Calculated properties

At the DFT-LDA level, a (100) film of WMoSi4 (about 8 Å thick ({001} on the underlying tetragonal axes), with Ge for the outermost Si) shows a density of states within about 0.2 eV of the Fermi energy of 0.581 states/eV per atom.
According to DFT-LDA, PtAgCu2 (Pmm2) has a density of states within about 0.2 eV of the Fermi energy of 0.353 states/eV per atom and an avg. Fermi velocity vF of 6.917 10⁵ m/s.
At the SevenNet-l3i5 (machine-learned potential) level, HfSnGe2O8 (P-1) shows a shear modulus (VRH average) of 102.0 GPa, a polycrystalline Young's modulus (Hill) of 260.3 GPa, a largest normal-mode wavenumber at the simulation cell's Brillouin-zone center of 766.6 cm-1, a ΔH_mix relative to HfSn3O8 (C2/m) and HfGe3O8 (C2/m) of 8.553 meV atom⁻¹, a Poisson's ratio (Voigt–Reuss–Hill average) of 0.277 and a vL (polycrystal) of 6.834 km s⁻¹.
According to DFT (r2SCAN), the (010) surface of SnO2 (tin(IV) oxide) (Pbca) (9.7 Å thick film) has an E_vac − E_VBM of 8.5 eV. Experimentally, SnO2 (rutile, P42/mnm) has an ionisation energy of 8.5 eV.
According to PBE0@PBE, a sheet of PbSnBr4 (C2/m) (2 ML) has a calculated Eg of 3.7 eV.
According to HSE06@PBE, the zinc-blende SiGe (110) surface (3.9 Å thick hydrogen-passivated film) has an EA of 2.5 eV.
At the DFT (r2SCAN) level, a (110) film of Al (about 10 Å thick) shows a work function φ of 4.0 eV.
At the r2SCAN+rVV10 level, a sheet of In5GaTe2Se4 (Cm) (1 layer) (remark: doubtful) shows an EA of 4.4 eV.
According to DFT (PBE), a Bi substitutional on As (next to 1 Al and 3 Ga) in Ga2AlAs3 (Cm) (1-in-15 doping, with -1% equibiaxial strain parallel to (001)) has a calculated largest energy gap near the Fermi level of 0.867 eV and a calculated energy separation between the highest filled and lowest empty states of 0.867 eV.
At the DFT-LDA level, InAlN2 (Pmc21) shows a harmonic mean of the directional hole effective masses of 0.534 mₑ and a largest normal-mode wavenumber at the simulation cell's Brillouin-zone center of 721.7 cm-1.
At the DFT (PBE) level, SiGe3 (R3m) shows an atomic volume of 23 Å3/atom.
According to DFT (PBEsol), Cl substituting for Te in Pb3S2Te (P-3m1) (1 in 4) (remark: doubtful: it includes the strain energy of another functional's geometry) has a substitutional energy of -0.6 eV.
At the DFT (PBE) level, the Cd2PI (11-20) surface (P3m1) (10.9 Å thick film) shows an E_vac − E_VBM of 4.9 eV.
According to PBE+D3, an O substitutional on N in BAlN2 (P-4m2) (with 6.25% oxygen and -1% equibiaxial strain parallel to (001) in the ordered crystal's frame) has a net spin magnetic moment per cell of 0.941 μB and a highest spin moment of any atom of 0.550 μB.
According to vdW-DF-C09, neutral H in an interstitial position in 2H-carborundum (P63mc) (48-atom simulation cell, Si-rich chemical potentials) (remark: doubtful: it includes the strain energy of another functional's geometry) has a formation enthalpy of 2.6 eV.
According to HSE06@PBE, the (100) surface of SnGeO4 (P-421m) (4.6 Å film) has an E_vac − E_VBM of 9.7 eV.
At the DFT (PBE) level, In3SbPAs (P3m1) shows a calculated Eg of 0.0 eV.
According to DFT (PBE), the (101) surface of Pt2Si (diplatinum silicide) (I4/mmm) (9.8 Å thick film) has a surface energy σ of 1.3 J m-2.
According to rSCAN, Cd2ZnTe3 (Pm) has a calculated Eg of 1.2 eV.
According to DFT (PBE), the (001) surface of rock-salt HfN (Fm-3m) (18.2 Å film) has a mean nearest-neighbor separation of 2.239 Å, a separation of the film's two opposite outermost atomic planes of 16.08 Å and a shortest interatomic distance d_min of 2.149 Å.
According to DFT (PBEsol), the (100) surface of Si5C (Imm2) (7.1 Å film) has a mean nearest-neighbor separation of 2.005 Å, a separation of the film's two opposite outermost atomic planes of 5.884 Å and a shortest interatomic distance d_min of 1.801 Å.
At the DFT (PBE) level, the PtCoOSe (11-20) surface (R3m) (9.2 Å thick film) (remark: doubtful: it includes the strain energy of another functional's geometry) shows a surface energy σ of 0.5 J m-2.
At the PBE+D3(BJ) level, the (10-10) surface of MgZn5O6 (P31m) (14.8 Å film) shows an E_vac − E_VBM of 6.3 eV.
According to DFT (PBE), the (001) surface of WMo2 (Fmmm) (13.3 Å film) (remark: doubtful: it includes the strain energy of another functional's geometry) has a surface energy σ of 3.0 J m-2.
According to PBE+D3(BJ), a sheet of InGaSSe (R3m) (thickness 1 layer) has a cleavage energy Ecl of 0.3 J m-2.
According to rev-vdW-DF2, Sn5Sb (Cm) (remark: doubtful: it includes the strain energy of another functional's geometry) has an E_f of 0.0 eV/atom.
At the rigid-ion Morse (force field) level, BaSr2Ti3O9 (P-3m1) shows a shear modulus (VRH average) of 92.46 GPa, a polycrystalline Young's modulus (Hill) of 234.1 GPa, a largest normal-mode wavenumber at the simulation cell's Brillouin-zone center of 787.8 cm-1, a Poisson's ratio (Voigt–Reuss–Hill average) of 0.266, a vL (polycrystal) of 7.332 km s⁻¹ and a transverse elastic wave velocity in the polycrystal of 4.142 km s⁻¹.
According to r2SCAN+rVV10, In3GaSe3S (Pm) has a bulk modulus B0 of 29 GPa.
According to DFT (PBE), TiZrO4 (I-4m2) has a calculated Eg of 2.2 eV. As measured, TiZrO4 (alloy, Pbcn) has a band gap of 3.65 eV (diffuse reflectance at room temperature).
According to HSE06@PBE, a N substitutional on O (site 1 of 5) in TaNbO5 (Pmc21) (with 10% nitrogen) has a calculated energy separation between the highest filled and lowest empty states of 1.457 eV, a net spin magnetic moment per cell of 1 μB and a highest spin moment of any atom of 0.284 μB.
At the DFT-LDA level, a neutral Sb vacancy defect in byströmite (magnesium antimonate) (36 atoms per supercell, pure elements as reference) (remark: doubtful: it includes the strain energy of another functional's geometry) shows a formation enthalpy of 14.5 eV.
According to DFT (r2SCAN), a neutral I vacancy defect in Sr2H3I (P-3m1) (24 atoms per supercell) has a net spin magnetic moment per cell of 1 μB and a highest spin moment of any atom of 0.018 μB.